DFT results

A neutral copper interstitial (Cu(i)) in ScPbIO6 (P312) (27-atom cell) was studied in DFT (r2SCAN), where its maximum host-atom displacement equals 0.540 Å.

Within DFT (PBEsol), a neutral arsenic-site vacancy (V(As)) (5-fold site) in MoAs2 (Cmc21) (36-atom cell, As-rich) is found to have a formation energy of 3.04 eV.

Within DFT (PBEsol), a (001)-oriented surface of MnPd4 (I4/m) (7.8 Å film) (remark: not the ground state) is found to have a mean density of states in a window of roughly ±0.2 eV centred on E_F of 1.070 states/eV per atom, a spin polarization near the Fermi level of 20.67 % and a maximum local spin moment of 4.152 μB.

Within r2SCAN+SOC, TaAuAl (P4/nmm) is found to have a mean density of states in a window of roughly ±0.2 eV centred on E_F of 0.450 states/eV per atom.

Within DFT (r2SCAN), a (11-20)-oriented surface of Sc4GaGeC2 (P-6m2) (4.9 Å film) is found to have an average nearest-neighbor distance ⟨d_NN⟩ of 2.278 Å, a height difference between the highest and lowest nuclei in the film of 3.126 Å and a shortest interatomic contact of 2.123 Å.

CoNi2Pt2Pd (I-4m2) was studied in DFT (r2SCAN), where its calculated density equals 14.21 g/cm3, its average nearest-neighbor distance ⟨d_NN⟩ equals 2.598 Å, its lattice parameter a equals 3.723 Å, its c-axis lattice parameter equals 22.70 Å, its avg. distance from Pt to its 12 NNs equals 2.650 Å and its avg. distance from Ni to its 12 NNs equals 2.650 Å.

Within hybrid DFT (HSE06), AgIn2Se3I (P1) is found to have a computed bandgap of 1.33 eV.

Within DFT (PBEsol), a bismuth atom occupying a selenium lattice site (Bi(Se)) in Zn4S3Se (P63mc) (1 in 6) (remark: doubtful: the moment doesn't fit the electron count, so bands are partly filled on this k-mesh) is found to have a M_tot per cell of 0.712 μB and a maximum local spin moment of 0.149 μB.

Within DFT-LDA, a (100)-oriented surface of HfCuGe2 (P4/nmm) (9.4 Å film) is found to have a mean density of states in a window of roughly ±0.2 eV centred on E_F of 0.531 states/eV per atom.

Within DFT (PBEsol), Mg6Pd8SbAs (P2/m) is found to have a computed bandgap of 0.00 eV.

Within hybrid DFT (HSE06), a chlorine atom occupying a selenium lattice site (Cl(Se)) in CaLa2Se4 (I-42d) (1 in 16) is found to have a computed maximum bandgap in the neighbourhood of the Fermi energy of 2.588 eV and a computed energy gap between occupied and unoccupied states of 0.000 eV.

Within r2SCAN+D3(BJ), a sheet of Na2HfI6 (R-3) (1 layer) is found to have a computed minimum direct energy gap of 2.848 eV.

Within hybrid DFT (HSE06), the (010) surface of VPd11 (Cmmm) (11.6 Å film) is found to have a computed bandgap of 0.00 eV.

A magnesium atom occupying a zinc lattice site (Mg(Zn)) in LaZnC (C2/m) (1 in 8) was studied in r2SCAN+SOC (remark: doubtful: it includes the strain energy of another functional's geometry), where its substitution energy equals 0.71 eV.

A neutral tin-site vacancy (V(Sn)) (site 2 of 2) in TiSn2PtSe8 (P3m1) (36-atom cell) was studied in r2SCAN+rVV10 (remark: doubtful: the moment doesn't fit the electron count, so bands are partly filled on this k-mesh), where its M_tot per cell equals 1.372 μB and its maximum local spin moment equals 0.282 μB.

A (101)-oriented surface of FeCo4 (I4/m) (7.6 Å film) was studied in r2SCAN+rVV10, where its mean density of states in a window of roughly ±0.2 eV centred on E_F equals 0.785 states/eV per atom, its spin polarization near the Fermi level equals -70.24 % and its maximum local spin moment equals 3.122 μB.

Within GFN1-xTB (tight binding), Sn (Cmcm) is found to have an atomic volume of 37.2 Å³ per atom. In experiments on Sn (I41/amd), the volume is 27.06 Å³/atom (298 K, diffraction).

Within vdW-DF2, an aluminum atom occupying a cadmium lattice site (Al(Cd)) (site 5 of 7) in Cd7STe6 (R3m) (1 in 21) (remark: doubtful) is found to have a M_tot per cell of 0.247 μB and a maximum local spin moment of 0.017 μB.

Within rVV10, a neutral tellurium-site vacancy (V(Te)) (site 1 of 4) in RbSc5Te8 (C2/m) (28-atom cell) (remark: doubtful: the moment doesn't fit the electron count, so bands are partly filled on this k-mesh) is found to have a M_tot per cell of 1.216 μB and a maximum local spin moment of 0.162 μB.

A neutral Ru-on-P antisite (next to 8 Ru and 1 Ti) in TiRu3P2 (Pmc21) (24-atom cell, from the pure elements) was studied in DFT (r2SCAN), where its formation energy equals 3.57 eV.

A tellurium atom occupying a selenium lattice site (Te(Se)) (next to 1 Pt and 2 Ti) in TiPtS2Se2 (Pm) (1 in 8) was studied in rVV10, where its computed maximum bandgap in the neighbourhood of the Fermi energy equals 0.204 eV and its computed energy gap between occupied and unoccupied states equals 0.204 eV.

Within vdW-DF-cx, a (100) film of Pt2Pd3Zn2 (about 13 Å thick (on the ordered crystal's own axes), with Au for the outermost Pd) is found to have a vacuum work function of 4.63 eV.

Within HSEsol, a sheet of Ge2O3 is found to have a computed maximum bandgap in the neighbourhood of the Fermi energy of 4.933 eV and a computed energy gap between occupied and unoccupied states of 4.933 eV.

A (010)-oriented surface of Cd2SeTe (Pmn21) (8.9 Å film) was studied in BLYP, where its VBM depth below vacuum equals 5.17 eV.